Relaxed structures from a DFT study of Cu on Si's site in ZrSiO4 (I41/amd)

They can include metastable forms and reference structures, such as a clean host or a free molecule. Learned potentials proposed many of the starting structures, and made any amorphous part.

A periodic cell (CuO64Si15Zr16, charge -3), relaxed in r2SCAN with forces of up to 0.40 eV/Å left:
96
Lattice="6.6226 -6.6226 5.988 6.6226 6.6226 5.988 -6.6226 -6.6226 5.988" pbc="T T T"
O -1.231 -1.644 2.683
O 1.231 -1.641 2.684
Si 0 -1.645 3.73
Zr 3.248 1.652 3.81
O 3.312 -2.879 4.177
O 3.339 -0.457 4.168
O 0.001 -2.885 4.793
O -0.002 -0.473 4.846
Zr 0 -4.97 5.237
Si 3.31 -1.659 5.241
O -4.501 -4.97 5.639
O 4.5 -4.967 5.636
O -2.086 -4.968 5.687
O 2.085 -4.968 5.686
O 4.555 1.655 5.704
O 2.103 1.658 5.813
O 2.087 -1.657 6.301
O 4.514 -1.634 6.311
Si 3.325 -4.968 6.75
Zr 6.623 -1.715 6.666
Zr -0.001 -1.649 6.717
Zr 6.623 5.047 6.678
Si -3.325 -4.969 6.751
Si 3.356 1.655 6.793
O 6.616 -6.302 6.921
O 6.62 -3.614 6.897
O 0.001 -6.182 7.142
O 0.001 -3.753 7.143
O 6.623 0.439 7.176
O 6.623 2.88 7.178
O -3.32 -6.2 7.797
O 3.322 -6.199 7.796
O -3.327 -3.739 7.799
O 3.326 -3.739 7.798
O 3.367 0.427 7.853
O 3.369 2.882 7.854
Zr -3.329 -8.263 8.23
Zr 3.33 -8.262 8.235
Si 0.001 -4.968 8.233
Cu 6.637 -4.91 8.245
Zr 3.33 -1.675 8.232
Si 6.623 1.659 8.234
O -1.227 -8.22 8.612
O 1.227 -8.22 8.612
O -1.228 -1.711 8.617
O 1.228 -1.711 8.616
O 5.392 -1.667 8.669
O 7.853 -1.667 8.668
O -1.22 -4.967 9.289
O 1.222 -4.967 9.288
O 5.407 1.654 9.323
O 7.838 1.655 9.323
O 5.277 -4.99 9.564
O 7.974 -5 9.571
Si 0 -8.234 9.673
Si 0 -1.697 9.676
Si 6.623 -1.672 9.715
Zr 9.941 1.654 9.75
Zr 3.383 -4.97 9.797
Zr 3.304 1.655 9.753
O 3.309 -9.503 10.166
O 3.288 -7.077 10.156
O 3.292 -2.86 10.155
O 9.952 -2.86 10.156
O 3.31 -0.435 10.165
O 9.936 -0.434 10.166
O -0.001 -9.487 10.652
O 0.001 -0.446 10.661
O 0 -7.034 10.762
O 0 -2.895 10.766
O 6.625 -2.851 10.826
O 6.623 -0.433 10.781
Si 3.313 -8.282 11.227
Zr 0.001 -4.962 11.226
Zr 6.621 -4.975 11.168
Si 3.313 -1.656 11.227
Si 9.933 -1.656 11.227
Zr 0 -11.59 11.293
O 2.069 -4.968 11.691
O 4.52 -4.967 11.8
O 2.108 -8.257 12.298
O 4.534 -8.281 12.29
O 2.107 -1.675 12.298
O 4.535 -1.659 12.287
O 8.712 -1.659 12.289
O 11.138 -1.678 12.298
Zr 6.622 -1.665 12.7
Si 3.268 -4.968 12.781
O 6.624 -6.208 13.175
O 6.623 -3.727 13.175
O 3.254 -6.196 13.84
O 3.255 -3.74 13.841
Zr 3.293 -8.296 14.22
Si 6.623 -4.968 14.222
O 5.383 -4.969 15.271
O 7.862 -4.968 15.27

A periodic cell (CuO64Si15Zr16, charge -1, atomic moments summing to 1.9 μB), relaxed in r2SCAN with forces of up to 0.15 eV/Å left:
96
Lattice="6.6226 -6.6226 5.988 6.6226 6.6226 5.988 -6.6226 -6.6226 5.988" pbc="T T T"
O -1.216 -1.623 2.666
O 1.219 -1.627 2.669
Si 0 -1.642 3.739
Zr 3.288 1.656 3.779
O 3.309 -2.87 4.169
O 3.323 -0.439 4.171
O -0.001 -2.88 4.796
O 0 -0.457 4.844
Zr 0 -4.967 5.238
Si 3.314 -1.654 5.241
O -4.508 -4.966 5.632
O 4.512 -4.968 5.635
O -2.086 -4.967 5.685
O 2.089 -4.969 5.683
O 2.106 1.652 5.748
O 4.546 1.655 5.68
O 2.096 -1.66 6.311
O 4.531 -1.645 6.309
Si -3.326 -4.968 6.741
Si 3.327 -4.967 6.741
Zr 0 -1.657 6.725
Zr 6.624 -1.68 6.701
Zr 6.624 4.986 6.7
Si 3.344 1.654 6.77
O 6.631 -6.232 6.94
O 6.629 -3.709 6.946
O 0 -6.183 7.15
O 0.003 -3.751 7.15
O 6.624 0.433 7.173
O 6.622 2.876 7.172
O -3.345 -6.186 7.812
O 3.343 -6.184 7.814
O -3.343 -3.75 7.813
O 3.341 -3.75 7.812
O 3.353 0.43 7.834
O 3.353 2.88 7.832
Zr -3.319 -8.273 8.23
Zr 3.322 -8.271 8.236
Si 0 -4.967 8.23
Cu 6.615 -4.976 8.234
Zr 3.319 -1.664 8.233
Si 6.623 1.655 8.239
O -1.225 -8.236 8.634
O 1.226 -8.237 8.635
O -1.226 -1.7 8.633
O 1.226 -1.698 8.633
O 5.405 -1.689 8.656
O 7.841 -1.688 8.656
O -1.223 -4.967 9.294
O 1.222 -4.968 9.295
O 5.406 1.654 9.317
O 7.84 1.657 9.318
O 5.359 -4.962 9.527
O 7.881 -4.962 9.524
Si 0.001 -8.246 9.697
Si 0 -1.69 9.694
Si 6.623 -1.67 9.727
Zr 3.314 1.656 9.743
Zr 9.932 1.655 9.742
Zr 3.332 -4.967 9.771
O 3.318 -9.493 10.156
O 3.303 -7.059 10.161
O 3.301 -2.873 10.159
O 9.943 -2.874 10.16
O 3.317 -0.441 10.156
O 9.93 -0.441 10.156
O -0.003 -9.483 10.719
O 0 -0.453 10.717
O 0 -7.044 10.788
O 0.001 -2.891 10.787
O 6.624 -2.854 10.835
O 6.625 -0.431 10.784
Zr 0.003 -11.591 11.201
Si 3.311 -8.277 11.228
Zr -0.001 -4.967 11.227
Si 3.311 -1.657 11.228
Si 9.936 -1.657 11.228
Zr 6.62 -4.967 11.257
O 2.075 -4.966 11.669
O 4.515 -4.967 11.739
O 2.093 -8.27 12.294
O 4.527 -8.284 12.3
O 2.093 -1.668 12.295
O 4.528 -1.651 12.299
O 11.153 -1.665 12.295
O 8.72 -1.65 12.301
Zr 6.622 -1.653 12.713
Si 3.278 -4.967 12.76
O 6.623 -6.201 13.172
O 6.625 -3.733 13.172
O 3.267 -6.194 13.822
O 3.27 -3.742 13.823
Zr 3.304 -8.286 14.22
Si 6.623 -4.968 14.222
O 5.389 -4.967 15.273
O 7.857 -4.966 15.272

A periodic cell (CuO64Si15Zr16, charge +1, atomic moments summing to 1.8 μB), relaxed in r2SCAN with forces of up to 0.30 eV/Å left:
96
Lattice="6.6226 -6.6226 5.988 6.6226 6.6226 5.988 -6.6226 -6.6226 5.988" pbc="T T T"
O -1.195 -1.594 2.643
O 1.229 -1.651 2.682
Si 0.003 -1.644 3.746
Zr 3.362 1.643 3.756
O 3.321 -2.885 4.181
O 3.332 -0.443 4.166
O -0.011 -2.874 4.805
O -0.052 -0.439 4.835
Zr 0 -4.969 5.241
Si 3.309 -1.659 5.243
O 4.528 -5.019 5.647
O -2.093 -4.957 5.68
O 2.093 -4.979 5.68
O -4.531 -4.913 5.652
O 2.104 1.663 5.689
O 4.545 1.651 5.67
O 2.081 -1.646 6.303
O 4.526 -1.635 6.318
Si -3.324 -4.969 6.739
Si 3.324 -4.964 6.738
Zr -0.011 -1.663 6.738
Zr 6.61 -1.605 6.728
Si 3.332 1.66 6.748
Zr 6.638 4.914 6.73
O 6.871 -6.183 6.987
O 6.363 -3.753 6.99
O 0.003 -6.186 7.155
O -0.001 -3.748 7.154
O 6.62 0.445 7.17
O 6.625 2.866 7.171
O -3.317 -6.195 7.803
O 3.376 -6.161 7.842
O -3.371 -3.771 7.842
O 3.317 -3.739 7.803
O 3.323 0.443 7.821
O 3.342 2.885 7.812
Zr -3.301 -8.289 8.233
Zr 3.317 -8.273 8.238
Si 0 -4.967 8.222
Cu 6.619 -4.97 8.237
Zr 3.301 -1.646 8.236
Si 6.623 1.655 8.252
O 7.819 -1.72 8.63
O -1.213 -8.268 8.653
O 1.23 -8.25 8.66
O -1.23 -1.688 8.66
O 1.214 -1.668 8.652
O 5.395 -1.659 8.67
O -1.211 -4.971 9.302
O 1.212 -4.961 9.302
O 5.402 1.656 9.317
O 7.843 1.655 9.318
O 7.837 -5.22 9.483
O 5.409 -4.706 9.487
Si 0.005 -8.259 9.725
Zr 3.26 -4.953 9.747
Si -0.003 -1.676 9.723
Si 6.621 -1.668 9.734
Zr 9.924 1.645 9.735
Zr 3.321 1.667 9.738
O 3.329 -9.48 10.144
O 9.919 -0.454 10.143
O 3.322 -7.042 10.168
O 3.294 -2.867 10.153
O 9.922 -2.891 10.169
O 3.301 -0.425 10.169
O 0.007 -9.486 10.785
O -0.003 -7.044 10.802
O 0.005 -2.888 10.804
O 6.678 -2.872 10.825
O -0.008 -0.448 10.782
O 6.636 -0.437 10.792
Zr 0 -11.59 11.147
Si 3.306 -8.272 11.23
Zr 0.002 -4.967 11.229
Si 3.315 -1.652 11.23
Si 9.94 -1.661 11.231
Zr 6.623 -4.967 11.314
O 2.078 -4.96 11.658
O 4.52 -4.977 11.677
O 2.076 -8.29 12.292
O 4.514 -8.295 12.316
O 2.098 -1.676 12.305
O 4.543 -1.663 12.291
O 8.734 -1.637 12.319
O 11.171 -1.645 12.293
Si 3.292 -4.971 12.737
Zr 6.634 -1.646 12.725
O 6.617 -6.196 13.171
O 6.63 -3.739 13.17
O 3.281 -6.196 13.8
O 3.302 -3.753 13.809
Zr 3.308 -8.282 14.222
Si 6.623 -4.967 14.225
O 5.394 -4.972 15.28
O 7.853 -4.96 15.28

A periodic cell (CuO64Si15Zr16, charge +1, atomic moments summing to 3.6 μB), relaxed in r2SCAN with forces of up to 0.42 eV/Å left:
96
Lattice="6.6226 -6.6226 5.988 6.6226 6.6226 5.988 -6.6226 -6.6226 5.988" pbc="T T T"
O -1.214 -1.627 2.662
O 1.216 -1.628 2.665
Si 0 -1.643 3.742
Zr 3.386 1.656 3.769
O 3.313 -2.873 4.172
O 3.319 -0.434 4.172
O -0.001 -2.869 4.807
O -0.001 -0.424 4.819
Zr 0 -4.967 5.241
Si 3.313 -1.654 5.243
O -4.544 -4.967 5.667
O -2.098 -4.966 5.678
O 2.099 -4.968 5.677
O 4.544 -4.968 5.666
O 2.102 1.656 5.701
O 4.548 1.655 5.679
O 2.092 -1.654 6.312
O 4.535 -1.649 6.312
Si -3.324 -4.968 6.743
Si 3.325 -4.967 6.742
Zr -0.001 -1.66 6.731
Zr 6.624 -1.582 6.715
Zr 6.624 4.894 6.717
Si 3.33 1.655 6.756
O 6.625 -6.239 7.009
O 6.62 -3.692 7.009
O -0.001 -6.186 7.151
O 0.002 -3.747 7.151
O 6.624 0.45 7.174
O 6.622 2.862 7.175
O -3.338 -6.183 7.821
O 3.339 -6.181 7.821
O -3.34 -3.753 7.823
O 3.339 -3.752 7.821
O 3.334 0.434 7.822
O 3.336 2.877 7.822
Zr -3.309 -8.282 8.233
Zr 3.311 -8.28 8.238
Si 0 -4.967 8.216
Cu 6.624 -4.965 8.238
Zr 3.309 -1.653 8.235
Si 6.623 1.656 8.258
O -1.221 -8.255 8.651
O 1.222 -8.253 8.651
O -1.222 -1.679 8.651
O 1.222 -1.678 8.651
O 5.408 -1.681 8.652
O 7.837 -1.683 8.65
O -1.207 -4.966 9.298
O 1.207 -4.968 9.298
O 5.402 1.654 9.322
O 7.843 1.657 9.322
O 5.349 -4.969 9.465
O 7.898 -4.973 9.466
Si 0 -8.259 9.717
Si 0 -1.673 9.717
Si 6.623 -1.669 9.73
Zr 3.317 1.657 9.743
Zr 9.928 1.655 9.74
Zr 3.239 -4.967 9.758
O 3.311 -9.496 10.159
O 3.306 -7.054 10.162
O 3.306 -2.878 10.159
O 9.939 -2.878 10.161
O 3.311 -0.438 10.16
O 9.934 -0.438 10.159
O 0 -9.488 10.771
O -0.001 -7.041 10.794
O 0.001 -2.891 10.794
O 6.624 -2.889 10.805
O 0.001 -0.446 10.773
O 6.625 -0.443 10.795
Zr 0.001 -11.589 11.152
Si 3.31 -8.277 11.23
Zr 0 -4.965 11.229
Si 3.311 -1.657 11.23
Si 9.935 -1.657 11.23
Zr 6.622 -4.968 11.311
O 2.075 -4.965 11.666
O 4.521 -4.966 11.688
O 2.088 -8.273 12.299
O 4.529 -8.279 12.301
O 2.088 -1.662 12.299
O 4.531 -1.657 12.3
O 8.717 -1.656 12.302
O 11.158 -1.66 12.299
Si 3.294 -4.966 12.743
Zr 6.622 -1.65 12.718
O 6.623 -6.194 13.166
O 6.624 -3.738 13.167
O 3.287 -6.189 13.809
O 3.289 -3.746 13.811
Zr 3.314 -8.276 14.223
Si 6.623 -4.967 14.224
O 5.396 -4.967 15.283
O 7.85 -4.966 15.283

A periodic cell (CuO64Si15Zr16, charge -2, atomic moments summing to 1 μB), relaxed in r2SCAN with forces of up to 0.22 eV/Å left:
96
Lattice="6.6226 -6.6226 5.988 6.6226 6.6226 5.988 -6.6226 -6.6226 5.988" pbc="T T T"
O -1.209 -1.612 2.658
O 1.237 -1.644 2.694
Si 0 -1.643 3.737
Zr 3.256 1.636 3.793
O 3.32 -2.887 4.184
O 3.352 -0.458 4.163
O -0.006 -2.884 4.794
O -0.056 -0.471 4.854
Zr 0 -4.968 5.239
Si 3.309 -1.659 5.241
O 4.497 -5.024 5.626
O -4.501 -4.914 5.631
O -2.085 -4.961 5.686
O 2.084 -4.974 5.685
O 4.547 1.653 5.688
O 2.104 1.681 5.777
O 2.079 -1.649 6.296
O 4.511 -1.617 6.317
Si -3.325 -4.97 6.744
Si 3.325 -4.967 6.743
Zr -0.011 -1.655 6.725
Zr 6.604 -1.713 6.687
Zr 6.641 5.035 6.693
Si 3.349 1.664 6.781
O 6.803 -6.257 6.925
O 6.424 -3.668 6.916
O 0.005 -6.183 7.148
O -0.003 -3.752 7.148
O 6.614 0.434 7.173
O 6.632 2.88 7.174
O -3.321 -6.205 7.789
O 3.356 -6.177 7.822
O -3.36 -3.761 7.824
O 3.323 -3.732 7.787
O 3.346 0.438 7.843
O 3.37 2.892 7.84
Zr -3.317 -8.276 8.23
Zr 3.334 -8.258 8.236
Si 0.002 -4.968 8.235
Cu 6.655 -4.936 8.234
Zr 3.316 -1.662 8.233
Si 6.623 1.657 8.234
O -1.217 -8.243 8.624
O 1.238 -8.219 8.627
O -1.238 -1.715 8.629
O 1.217 -1.692 8.625
O 7.83 -1.703 8.644
O 5.386 -1.665 8.679
O -1.223 -4.977 9.293
O 1.227 -4.958 9.294
O 5.406 1.659 9.319
O 7.838 1.65 9.32
O 5.334 -4.788 9.542
O 7.923 -5.17 9.552
Si 0.01 -8.24 9.687
Si -0.009 -1.693 9.687
Si 6.621 -1.67 9.724
Zr 9.934 1.644 9.742
Zr 3.309 1.665 9.745
Zr 3.381 -4.95 9.777
O 3.326 -9.484 10.149
O 9.917 -0.453 10.148
O 3.314 -7.056 10.166
O 3.276 -2.856 10.151
O 9.931 -2.879 10.165
O 3.303 -0.426 10.172
O 0.026 -9.486 10.69
O -0.025 -0.449 10.692
O -0.002 -7.043 10.78
O 0.001 -2.889 10.781
O 6.678 -2.846 10.836
O 6.629 -0.43 10.783
Zr -0.002 -11.591 11.239
Si 3.308 -8.276 11.228
Zr 0.002 -4.964 11.226
Zr 6.62 -4.971 11.218
Si 3.313 -1.655 11.228
Si 9.937 -1.66 11.228
O 2.078 -4.967 11.675
O 4.519 -4.992 11.765
O 2.087 -8.282 12.29
O 4.515 -8.297 12.308
O 2.11 -1.692 12.304
O 4.543 -1.665 12.283
O 11.156 -1.654 12.29
O 8.729 -1.642 12.307
Zr 6.632 -1.658 12.711
Si 3.274 -4.977 12.768
O 6.621 -6.204 13.173
O 6.626 -3.73 13.173
O 3.252 -6.206 13.827
O 3.275 -3.751 13.831
Zr 3.291 -8.299 14.22
Si 6.623 -4.967 14.222
O 5.386 -4.97 15.271
O 7.859 -4.965 15.271

A periodic cell (CuO64Si15Zr16, atomic moments summing to 0.9 μB), relaxed in r2SCAN with forces of up to 0.14 eV/Å left:
96
Lattice="6.6226 -6.6226 5.988 6.6226 6.6226 5.988 -6.6226 -6.6226 5.988" pbc="T T T"
O -1.199 -1.596 2.647
O 1.227 -1.64 2.678
Si 0.001 -1.639 3.745
Zr 3.316 1.64 3.751
O 3.315 -2.884 4.174
O 3.331 -0.443 4.166
O -0.005 -2.879 4.797
O -0.058 -0.452 4.851
Zr 0 -4.967 5.24
Si 3.308 -1.659 5.239
O 4.515 -5.025 5.63
O -4.514 -4.909 5.628
O -2.087 -4.962 5.682
O 2.088 -4.973 5.682
O 2.107 1.67 5.707
O 4.544 1.652 5.665
O 2.085 -1.652 6.306
O 4.524 -1.637 6.314
Si -3.328 -4.968 6.734
Si 3.329 -4.966 6.734
Zr -0.011 -1.666 6.73
Zr 6.608 -1.651 6.729
Zr 6.637 4.963 6.728
Si 3.339 1.661 6.752
O 6.844 -6.171 6.961
O 6.404 -3.764 6.963
O 0.005 -6.186 7.154
O -0.004 -3.749 7.154
O 6.616 0.436 7.168
O 6.631 2.876 7.168
O -3.326 -6.194 7.8
O 3.371 -6.167 7.832
O -3.37 -3.769 7.833
O 3.327 -3.74 7.801
O 3.332 0.439 7.821
O 3.351 2.888 7.816
Zr -3.306 -8.283 8.236
Zr 3.323 -8.266 8.233
Si 0 -4.968 8.226
Cu 6.622 -4.968 8.233
Zr 3.307 -1.651 8.235
Si 6.623 1.656 8.241
O -1.216 -8.259 8.646
O 1.216 -1.677 8.647
O 7.822 -1.715 8.635
O 1.233 -8.24 8.652
O -1.232 -1.695 8.651
O 5.396 -1.671 8.667
O -1.219 -4.975 9.3
O 1.22 -4.96 9.3
O 5.405 1.66 9.314
O 7.841 1.651 9.314
O 7.827 -5.187 9.505
O 5.418 -4.748 9.506
Si 0.006 -8.252 9.715
Zr 3.307 -4.953 9.739
Si -0.006 -1.684 9.715
Si 6.622 -1.673 9.734
Zr 9.926 1.643 9.738
Zr 3.321 1.667 9.736
O 3.332 -9.479 10.14
O 9.915 -0.456 10.14
O 3.321 -7.044 10.166
O 3.291 -2.868 10.153
O 9.925 -2.891 10.165
O 3.307 -0.428 10.163
O 0.015 -9.484 10.761
O -0.003 -7.047 10.803
O 0.004 -2.89 10.803
O 6.681 -2.859 10.839
O -0.015 -0.451 10.761
O 6.628 -0.433 10.786
Zr 0 -11.591 11.167
Si 3.306 -8.273 11.228
Zr 0 -4.969 11.229
Si 3.315 -1.653 11.228
Si 9.94 -1.662 11.228
Zr 6.624 -4.966 11.287
O 2.079 -4.964 11.653
O 4.517 -4.982 11.695
O 2.077 -8.288 12.291
O 4.512 -8.299 12.316
O 2.1 -1.677 12.303
O 4.539 -1.661 12.294
O 8.734 -1.637 12.315
O 11.169 -1.647 12.29
Si 3.284 -4.974 12.741
Zr 6.636 -1.647 12.719
O 6.618 -6.201 13.172
O 6.628 -3.734 13.172
O 3.273 -6.2 13.804
O 3.291 -3.752 13.809
Zr 3.299 -8.292 14.223
Si 6.623 -4.968 14.222
O 5.389 -4.972 15.271
O 7.857 -4.964 15.271

A periodic cell (CuO64Si15Zr16, atomic moments summing to 2.8 μB), relaxed in r2SCAN with forces of up to 0.13 eV/Å left:
96
Lattice="6.6226 -6.6226 5.988 6.6226 6.6226 5.988 -6.6226 -6.6226 5.988" pbc="T T T"
O -1.216 -1.64 2.665
O 1.218 -1.64 2.667
Si 0 -1.645 3.741
Zr 3.343 1.655 3.759
O 3.311 -2.875 4.169
O 3.324 -0.435 4.17
O -0.002 -2.876 4.805
O -0.001 -0.44 4.829
Zr 0 -4.967 5.24
Si 3.313 -1.655 5.239
O -4.527 -4.966 5.651
O -2.092 -4.965 5.673
O 2.092 -4.969 5.673
O 4.528 -4.968 5.652
O 2.101 1.653 5.705
O 4.545 1.654 5.674
O 2.093 -1.656 6.311
O 4.531 -1.644 6.311
Si -3.321 -4.967 6.738
Si 3.322 -4.968 6.738
Zr 0 -1.662 6.729
Zr 6.623 -1.623 6.721
Zr 6.623 4.936 6.72
Si 3.331 1.655 6.754
O 6.62 -6.241 7.002
O 6.624 -3.692 7.002
O -0.002 -6.187 7.152
O 0.002 -3.748 7.153
O 6.625 0.443 7.168
O 6.622 2.868 7.168
O -3.326 -6.186 7.812
O 3.327 -6.184 7.814
O -3.327 -3.751 7.815
O 3.327 -3.749 7.812
O 3.331 0.433 7.821
O 3.333 2.879 7.82
Zr -3.315 -8.274 8.236
Zr 3.316 -8.274 8.233
Si 0.001 -4.968 8.222
Cu 6.624 -4.967 8.234
Zr 3.316 -1.66 8.235
Si 6.623 1.655 8.245
O -1.222 -8.259 8.646
O 1.224 -8.258 8.648
O -1.223 -1.677 8.648
O 1.222 -1.676 8.646
O 5.404 -1.671 8.655
O 7.839 -1.672 8.653
O -1.211 -4.966 9.3
O 1.212 -4.969 9.3
O 5.404 1.653 9.315
O 7.842 1.657 9.315
O 5.349 -4.972 9.466
O 7.898 -4.967 9.465
Si 0 -8.26 9.713
Zr 3.28 -4.967 9.746
Si 0 -1.674 9.714
Si 6.623 -1.666 9.729
Zr 3.317 1.655 9.738
Zr 9.93 1.655 9.739
O 3.314 -9.496 10.154
O 3.303 -7.058 10.159
O 3.299 -2.876 10.157
O 9.944 -2.877 10.159
O 3.311 -0.437 10.158
O 9.932 -0.439 10.155
O -0.002 -9.49 10.763
O -0.001 -7.046 10.794
O 0.001 -2.89 10.794
O 6.623 -2.872 10.816
O 0.002 -0.444 10.763
O 6.624 -0.437 10.794
Zr 0 -11.59 11.194
Si 3.311 -8.278 11.228
Zr 0.001 -4.968 11.229
Si 3.311 -1.657 11.228
Si 9.935 -1.657 11.228
Zr 6.625 -4.967 11.261
O 2.079 -4.966 11.662
O 4.524 -4.966 11.693
O 2.091 -8.27 12.297
O 4.529 -8.281 12.302
O 2.092 -1.669 12.3
O 4.53 -1.657 12.299
O 8.717 -1.654 12.301
O 11.156 -1.665 12.296
Si 3.293 -4.967 12.742
Zr 6.624 -1.652 12.717
O 6.622 -6.195 13.161
O 6.624 -3.74 13.161
O 3.291 -6.191 13.807
O 3.292 -3.745 13.81
Zr 3.306 -8.285 14.223
Si 6.623 -4.967 14.222
O 5.396 -4.968 15.282
O 7.851 -4.967 15.282

A periodic cell (CuO64Si15Zr16, charge -3), relaxed in r2SCAN with forces of up to 0.36 eV/Å left:
96
Lattice="6.6226 -6.6226 5.988 6.6226 6.6226 5.988 -6.6226 -6.6226 5.988" pbc="T T T"
O -1.238 -1.658 2.692
O 1.223 -1.622 2.681
Si -0.005 -1.636 3.734
Zr 3.277 1.666 3.83
O 3.299 -2.866 4.175
O 3.335 -0.446 4.18
O 0.003 -2.876 4.799
O -0.001 -0.458 4.845
Zr -0.01 -4.962 5.247
Si 3.308 -1.653 5.248
O 4.477 -4.933 5.622
O -4.52 -4.981 5.657
O -2.099 -4.966 5.693
O 2.07 -4.963 5.694
O 4.559 1.663 5.714
O 2.108 1.651 5.83
O 2.087 -1.649 6.308
O 4.514 -1.636 6.317
Si 3.316 -4.96 6.749
Zr 6.618 -1.741 6.688
Zr 0 -1.642 6.72
Zr 6.612 5.029 6.675
Si -3.337 -4.964 6.764
Si 3.361 1.657 6.807
O 6.449 -6.315 6.894
O 6.581 -3.638 6.931
O -0.005 -3.748 7.149
O -0.002 -6.179 7.152
O 6.622 0.434 7.185
O 6.624 2.875 7.184
O -3.32 -6.191 7.816
O 3.332 -6.196 7.79
O -3.317 -3.729 7.804
O 3.323 -3.736 7.804
O 3.377 0.428 7.866
O 3.367 2.883 7.868
Zr -3.331 -8.255 8.239
Zr 3.327 -8.262 8.241
Cu 6.829 -5.057 8.216
Si 0.01 -4.962 8.24
Zr 3.327 -1.671 8.238
Si 6.618 1.655 8.241
O -1.229 -8.221 8.623
O 1.226 -8.221 8.626
O -1.226 -1.703 8.624
O 1.23 -1.72 8.616
O 5.391 -1.663 8.679
O 7.851 -1.674 8.68
O -1.209 -4.965 9.301
O 1.233 -4.965 9.292
O 5.403 1.66 9.332
O 7.833 1.659 9.33
O 5.314 -4.946 9.531
O 7.995 -4.912 9.61
Si -0.002 -8.234 9.685
Si 0.006 -1.698 9.679
Si 6.621 -1.664 9.728
Zr 3.421 -4.964 9.784
Zr 3.295 1.66 9.766
Zr 9.932 1.664 9.751
O 3.299 -9.498 10.179
O 3.299 -7.069 10.162
O 3.292 -2.856 10.168
O 9.962 -2.85 10.159
O 3.308 -0.433 10.171
O 9.934 -0.424 10.177
O -0.008 -9.485 10.672
O 0.029 -0.445 10.66
O -0.001 -7.037 10.774
O -0.001 -2.894 10.773
O 6.612 -2.835 10.844
O 6.619 -0.422 10.788
Si 3.309 -8.274 11.236
Zr 0.016 -4.967 11.233
Zr 6.624 -4.958 11.177
Si 9.928 -1.651 11.234
Si 3.308 -1.649 11.237
Zr -0.026 -11.587 11.295
O 2.077 -4.966 11.691
O 4.525 -4.962 11.791
O 2.102 -8.256 12.307
O 4.533 -8.27 12.297
O 2.098 -1.654 12.306
O 4.529 -1.65 12.3
O 8.707 -1.652 12.296
O 11.13 -1.701 12.305
Zr 6.62 -1.659 12.712
Si 3.274 -4.963 12.779
O 6.622 -6.204 13.182
O 6.62 -3.723 13.18
O 3.26 -6.19 13.842
O 3.255 -3.734 13.838
Zr 3.296 -8.291 14.229
Si 6.622 -4.963 14.228
O 5.381 -4.964 15.275
O 7.86 -4.959 15.276
